* Sb2Se2S [No. 166]: DFT-HSE06 calculated lowest direct bandgap 0.52 eV; vs expt.: Sb2Se2S (alloy, Pnma): band gap 1.25 eV (nanostructure, optical absorption)
* ThGeWO7 [No. 160]: DFT-r2SCAN calculated lowest direct bandgap 4.54 eV
* CsHBr2 [No. 12]: DFT-HSE06 calculated lowest direct bandgap 5.55 eV
* ZnZrN2 [No. 164]: r2SCAN+D4 calculated lowest direct bandgap 1.44 eV
* Ba2HfGeO6 [No. 225]: DFT-HSE06 calculated lowest direct bandgap 5.88 eV
* BaHgTiSe4 [No. 40]: DFT-HSE06 calculated lowest direct bandgap 2.76 eV
* LiCaYN2 [P3m1]: r2SCAN+rVV10 calculated lowest direct bandgap 2.43 eV
* PbFCl-type BaHCl: DFT-HSE06 calculated lowest direct bandgap 4.44 eV
* In2Sb2Te3Se2 [No. 166]: DFT-HSE06 calculated lowest direct bandgap 0.42 eV
* NaAcGeSe4 [P21]: DFT-r2SCAN calculated lowest direct bandgap 2.20 eV
* Bi2InO4Br [P4/mmm]: DFT-HSE06 calculated lowest direct bandgap 3.08 eV
* BiInTe3 [No. 166]: DFT-HSE06 calculated lowest direct bandgap 0.94 eV